Task: estimate the HSE06 result for a tin-on-indium substitution (SnIn) (site 1 of 3) in In$_7$GaP$_8$ (Fmm2) (1 in every 14 substituted).
Answer: calculated widest band gap in the vicinity of the Fermi level 1.158 eV and calculated E$_{LUMO}$ − E$_{HOMO}$ 0.000 eV

Q: What does DD-RSH-CAM give for sulfur trioxide (SO$_3$) (P2$_1$/c)?
A: The calculated widest band gap in the vicinity of the Fermi level is 10.83 eV and the calculated E$_{LUMO}$ − E$_{HOMO}$ is 10.83 eV.

When ZrS3 (P21/m) is measured, the optical gap is 2.17 eV (monoclinic, single crystal, optical transmission).
Task: estimate the DSH result for ZrS3 (P21/m).
Answer: calculated widest band gap in the vicinity of the Fermi level 2.263 eV and calculated E$_{LUMO}$ − E$_{HOMO}$ 2.263 eV

Task: estimate the r2SCAN+D3(BJ) result for a neutral cadmium vacancy (VCd) (site 1 of 2) in MgCd$_2$Zn$_5$O$_8$ (Pm) (32-site supercell).
Answer: calculated widest band gap in the vicinity of the Fermi level 0.864 eV and calculated E$_{LUMO}$ − E$_{HOMO}$ 0.000 eV

Q: What does HSE06 give for a selenium-on-boron substitution (SeB) in low-pressure magnesium boron nitride (1 in every 8 substituted) (remark: doubtful)?
A: The calculated widest band gap in the vicinity of the Fermi level is 1.473 eV.

Task: estimate the HSE06 result for neutral antisite germanium on the tellurium sublattice (GeTe) in a sheet of germanium telluride (GeTe) (32-site supercell).
Answer: calculated widest band gap in the vicinity of the Fermi level 1.404 eV and calculated E$_{LUMO}$ − E$_{HOMO}$ 1.404 eV

Measurements on TaN (ε, hexagonal, P-62m) find a band gap of 0 eV (a metal, no gap).
Task: estimate the GW (G0W0 from r2SCAN) result for tantalum nitride (TaN) (I4$_1$md) (remark: doubtful: the k-points may have missed a band edge, or a crossing of bands).
Answer: calculated widest band gap in the vicinity of the Fermi level 0.910 eV and calculated E$_{LUMO}$ − E$_{HOMO}$ 0.910 eV

Q: What does r²SCAN give for K substituting for Cs in Cs2MoF6 (P-3m1) (1 in 6) (remark: doubtful: the cells may differ in a second way, such as a distortion that only some of them made, so their differences needn't come from the stated change)?
A: The calculated widest band gap in the vicinity of the Fermi level is 3.822 eV and the calculated E$_{LUMO}$ − E$_{HOMO}$ is 0.717 eV.

Q: What does evGW0@PBEsol give for layered LiRhO$_2$ (R$\bar{3}$m)?
A: The calculated widest band gap in the vicinity of the Fermi level is 2.859 eV and the calculated E$_{LUMO}$ − E$_{HOMO}$ is 2.859 eV.

In experiments on Sr3NiIrO6 (R-3c), the ordered moment is 1.5 μB (rhombohedral chain structure (K4CdCl6-type), for Ni, 2 K, neutron powder diffraction).
Task: estimate the HSE06 result for Sr$_3$NiIrO$_6$ (R$\bar{3}$c).
Answer: calculated widest band gap in the vicinity of the Fermi level 1.406 eV, calculated E$_{LUMO}$ − E$_{HOMO}$ 1.378 eV and maximum site-projected spin moment 1.700 μ_B

Q: What does HSE06 give for a neutral S-on-Te antisite (next to 1 Hg and 3 Zn) in HgZn4S2Te3 (Cm) (30-atom cell)?
A: The calculated widest band gap in the vicinity of the Fermi level is 1.196 eV and the calculated E$_{LUMO}$ − E$_{HOMO}$ is 1.196 eV.

Q: What does r²SCAN give for a carbon-on-zinc substitution (CZn) in spinel zinc gallate (1 in every 4 substituted)?
A: The calculated widest band gap in the vicinity of the Fermi level is 2.066 eV and the calculated E$_{LUMO}$ − E$_{HOMO}$ is 0.755 eV.